{"compound": "galena (PbS)", "space_group": "Fm-3m", "system": "-1.5% biaxial strain in the (001) plane", "measured": "unstrained PbS (Fm-3m): volume = 26.06 Å³/atom (250 K, diffraction)", "method": "PET-OMat-S (machine-learned potential)", "average volume per atom [Å3/atom]": 26.3}
{"compound": "Tl₂TaNbO₆", "space_group": "No. 123", "system": "uniaxial strain ∥ [110]: +3%", "method": "HSE06", "calculated band gap [eV]": 0.57}
{"compound": "NiCo₂Te₄", "space_group": "No. 227", "method": "PET-OMat-S (machine-learned potential)", "compression modulus [GPa]": 86}
{"compound": "Cd3STe2", "space_group": "Cm", "system": "at 1 GPa", "method": "PBE", "average volume per atom [Å3/atom]": 31.9}